Computed values

Task: estimate the DFT-HSE06 result for Cr2B in I4/mcm.
Answer: mean density of states in a window of roughly ±0.2 eV centred on EF 0.376 states/eV per atom

Q: What does PET-MAD-S 1.6 (machine-learned potential) give for Pd3NiSn2Sb6 in R-3 (ε_biax = +1.5% in the (10-10) plane)?
A: The average volume per atom is 22.9 Å³ per atom.

Task: estimate the r2SCAN-L result for Li4OBr2 in I4/mmm (ε_biax = +1% in the (110) plane).
Answer: electron effective mass m* 0.46 mₑ

Q: What does BEEF-vdW give for SrCoPdO6 in P312?
A: The mean density of states in a window of roughly ±0.4 eV centred on EF is 0.599 states/eV per atom, the spin polarisation near the Fermi level is -64.69 % and the maximum local spin moment is 1.169 μB.

Q: What does DFT-r2SCAN give for Ba2CdBi2 in Cmc21?
A: The formation energy is -0.96 eV per atom.

Task: estimate the HSE06+D3 result for ScHTeSe in Cmc2_1.
Answer: calculated lowest direct band-gap energy E_dir 1.458 eV

Q: What does DFT-PBEsol give for Ag in R-3m?
A: The average volume per atom is 16.6 Å³ per atom.
Experimentally, Ag (Fm-3m) has a volume of 16.87 Å³/atom (diffraction).

Task: estimate the DFT-PBEsol result for KGeO in I4/mmm.
Answer: formation energy -0.94 eV per atom

Q: What does r2SCAN+rVV10 give for Pt2AuSn4 in R-3m (remark: doubtful: it includes the strain energy of another functional's geometry)?
A: The formation energy is -0.45 eV per atom.

Q: What does DFT-HSE06 give for ordered Sn0.5Ge0.5 in P2_1?
A: The calculated lowest direct band-gap energy E_dir is 0.534 eV.

Q: What does DFT-r2SCAN give for IrSbP in P2_1/c (ε_biax = +0.8% in the (001) plane)?
A: The calculated VBM–CBM gap is 1.11 eV.

Task: estimate the HSE06+D3(BJ) result for C23H6F10O2S2 in P-1.
Answer: calculated lowest direct band-gap energy E_dir 2.026 eV